Simulation summary

We ran DFT-LDA on Ba₄I₇Cl (space group Pm, monoclinic) and found that its volume is 36.9 Å³ per atom.
We ran DFT (PBE) on MgSiO3 (space group C2/m) and found that its volume is 10.3 Å³ per atom. As measured, MgSiO3 (Pbca) has a volume of 10.42 Å³/atom (diffraction).
We ran DFT (PBEsol) on GaScAl₂O₆ (space group R3, rhombohedral) and found that its volume is 9.6 Å³ per atom.
We ran DFT-LDA on W₃Au₅ (space group Im-3m, cubic) and found that its volume is 16.3 Å³ per atom.
We ran RPBE on NbN (space group I4₁md, tetragonal) and found that its volume is 11.1 Å³ per atom. As measured, NbN (Fm-3m) has a volume of 10.57 Å³/atom (diffraction).
When YInP₂ (space group R-3m, rhombohedral) is calculated with PET-OMat-S (machine-learned potential), the volume is 22.1 Å³ per atom.
We ran SevenNet-0 (machine-learned potential) on Ga₃BP₄ (space group P-43m, cubic) and found that its volume is 18.1 Å³ per atom.
We ran DFT (PBE) on Pb5SSe4 (space group Immm) and found that its volume is 29.3 Å³ per atom.
When rutile SnO2 (space group P42/mnm) is calculated with DFT (PBEsol), the volume is 12.2 Å³ per atom. In experiments on SnO2 (P42/mnm), the volume is 11.92 Å³/atom (diffraction).
We ran WC on galena (PbS) (space group Fm-3m) and found that its volume is 26.2 Å³ per atom. As measured, it has a volume of 25.91 Å³/atom (150 K, diffraction).
We ran PET-MAD-S 1.6 (machine-learned potential) on In₃GaSb₃P (space group R3m, rhombohedral) and found that its volume is 30.9 Å³ per atom.
When hexagonal Pd₂Si is calculated with DFT (PBEsol), the volume is 13.9 Å³ per atom. Experimentally, it has a volume of 13.94 Å³/atom (diffraction).
We ran PET-OMAD-S (machine-learned potential) on Tl₃AsSe₂S (space group Cm, monoclinic) and found that its volume is 27.0 Å³ per atom.
We ran MACE-MPA-0+D3(BJ) (machine-learned potential) on Sc₂TaNbO₈ (space group Cm, monoclinic) and found that its volume is 13.9 Å³ per atom.
We ran DFT (PBE) on rock-salt SrS and found that its volume is 27.8 Å³ per atom. In the lab, SrS (Fm-3m) shows a volume of 27.26 Å³/atom (diffraction).
We ran DFT (PBE) on BaTaO₃ (space group Pm-3m, cubic) and found that its volume is 14.0 Å³ per atom.